DFT results

1. SnSi3 (space group R3m), +1% uniaxial strain along [11-20]: PBEsol lowest zone-center optical phonon frequency (negative if imaginary) 72.52 1/cm
2. ScAlN2 (space group R-3m), +1% biaxial strain in the (11-20) plane: PBE harmonic mean of the directional hole effective masses 0.475 mₑ, strain energy per atom 2.971 meV atom⁻¹, average in-plane stress (σ_xx + σ_yy)/2 (tensile > 0) 4.898 GPa
3. Mn2GaB (space group #31): PBEsol lattice constant a 2.849 Å, unit cell dimension b 6.452 Å, cell length c 4.750 Å, crystal density 7.242 g/cm3, mean nearest-neighbour (NN) spacing 2.108 Å
4. SnZrNb2S8 (space group #156): PBE+D3(BJ) B_0 43 GPa
5. Hf2ZrMoO8 (space group #38): PET-OMat-S (machine-learned potential) (remark: without LO-TO splitting) highest Γ-point phonon frequency 651 1/cm
6. ScAlO3 (space group R3c), -1.6% biaxial strain in the (0001) plane: rigid-ion Morse (force field) strain energy per atom 8.009 meV atom⁻¹, average in-plane stress (σ_xx + σ_yy)/2 (tensile > 0) -8.133 GPa
7. CdZn3S2Se2 (space group #156), at 2 GPa: PBE V/N 22.5 Å^3/atom
8. ordered MoS1.5Te0.5 (space group #156), P3m1 order with 14% unlike pairs: LDA V/N 18.6 Å^3/atom
9. 2H-tungsten telluride: HSE06@PBE calculated energy gap 1.17 eV; vs experiment: WTe2 (1T' monolayer, Pmn21): band gap 0.06 eV (monolayer, film, ARPES)
10. Ta2WN3 (space group P-6): LDA V/N 10.9 Å^3/atom
11. β-diantimony tetroxide (space group #15): PET-OMAD-S (machine-learned potential) V/N 12.8 Å^3/atom; vs experiment: volume 12.66 Å³/atom (diffraction)
12. CuPt-ordered InGaP2 (space group R3m): PBEsol (remark: without LO-TO splitting) highest Γ-point phonon frequency 351 1/cm; vs experiment: InGaP2 (alloy, F-43m): highest zone-centre phonon 372 cm⁻¹ (infrared transmission)